{"compound": "monoclinic Al₂GaB₂N₅", "space_group": "Cm, no. 8", "method": "LDA", "V/N [Å3/atom]": 8.4}
{"compound": "orthorhombic Sc₄Sb₃Se", "space_group": "Pmm2, no. 25", "method": "r²SCAN", "V/N [Å3/atom]": 24.8}
{"compound": "tetragonal Hf₂Ta₂GeSi", "space_group": "P4mm, no. 99", "method": "optB88-vdW", "V/N [Å3/atom]": 18.0}
{"compound": "trigonal Hg₂Mg₂Se₃Te", "space_group": "P3m1, no. 156", "system": "biaxially strained by -1% in the (0001) plane", "method": "SevenNet-l3i5+D3(BJ) (machine-learned potential)", "V/N [Å3/atom]": 29.1}
{"compound": "orthorhombic Mg₂SrO₃", "space_group": "Immm, no. 71", "method": "r²SCAN+D4", "V/N [Å3/atom]": 12.1}
{"compound": "trigonal Ga₃Cu₂", "space_group": "P3̄m1, no. 164", "system": "uniaxially strained by +2.25% along [0001]", "method": "PET-OMAD-S (machine-learned potential)", "V/N [Å3/atom]": 15.0}
{"compound": "cubic Ni₈N", "space_group": "Fm3̄m, no. 225", "method": "r²SCAN", "V/N [Å3/atom]": 10.1}
{"compound": "tetragonal CuPdSrGe₂", "space_group": "I4̄m2, no. 119", "system": "under 16 GPa pressure", "method": "SG4", "V/N [Å3/atom]": 16.4}
{"compound": "cubic Ag₃SbO₄", "space_group": "P4̄3n, no. 218", "system": "uniaxially strained by -1% along [110]", "method": "BEEF-vdW", "V/N [Å3/atom]": 16.5}
{"compound": "B20 NiSi", "space_group": "P2₁3, no. 198", "experiment": "NiSi (Pnma): volume = 12.10 Å³/atom (diffraction)", "method": "GGA-PBEsol", "V/N [Å3/atom]": 11.2}
{"compound": "Ga5Sb2As3", "space_group": "I-4m2", "method": "PET-OMat-S (machine-learned potential)", "V/N [Å3/atom]": 26.2}
{"compound": "monoclinic Nb₃Ge₅As", "space_group": "C2, no. 5", "method": "optPBE-vdW", "V/N [Å3/atom]": 16.8}
{"compound": "MgAg2GeSe4", "space_group": "I-4", "system": "+0.8% uniaxial strain along [100]", "method": "r²SCAN", "V/N [Å3/atom]": 25.9}
{"compound": "tetragonal KRb₂TeH", "space_group": "P4/mmm, no. 123", "method": "BLYP", "V/N [Å3/atom]": 36.8}
{"compound": "orthorhombic CdAg₂GeS₂Te₂", "space_group": "Fmm2, no. 42", "method": "LDA", "V/N [Å3/atom]": 25.9}
{"compound": "tetragonal LaBaO", "space_group": "P4/nmm, no. 129", "method": "r²SCAN+D3(BJ)-ATM", "V/N [Å3/atom]": 39.7}
{"compound": "rhombohedral Al₄Pt₂Ru", "space_group": "R3̄m, no. 166", "system": "uniaxially strained by +2% along [0001]", "method": "PET-OMAD-S (machine-learned potential)", "V/N [Å3/atom]": 15.1}
{"compound": "monoclinic SnThNa₂S₄", "space_group": "P2/m, no. 10", "method": "GGA-PBEsol", "V/N [Å3/atom]": 24.0}
{"compound": "monoclinic Ga₂In₂As₃P", "space_group": "C2, no. 5", "method": "LDA", "V/N [Å3/atom]": 24.0}
{"compound": "tetragonal ThHfCl₈", "space_group": "I4̄m2, no. 119", "system": "biaxially strained by +0.5% in the (110) plane", "method": "PET-OMat-S (machine-learned potential)", "V/N [Å3/atom]": 26.1}
{"compound": "Rb2NaAgTiSe4", "space_group": "C222", "system": "at 8 GPa", "method": "GGA-PBEsol", "V/N [Å3/atom]": 24.0}
{"compound": "SrCO3", "space_group": "R3m", "system": "+1.5% uniaxial strain along [0001]", "experiment": "unstrained SrCO3 (Pnma): volume = 12.84 Å³/atom (diffraction)", "method": "HSE", "V/N [Å3/atom]": 13.3}
{"compound": "CsKBrI", "space_group": "R3m", "method": "r²SCAN", "V/N [Å3/atom]": 46.6}
{"compound": "orthorhombic Hg₂CdSe₂Te", "space_group": "Cmc2₁, no. 36", "method": "r²SCAN", "V/N [Å3/atom]": 31.3}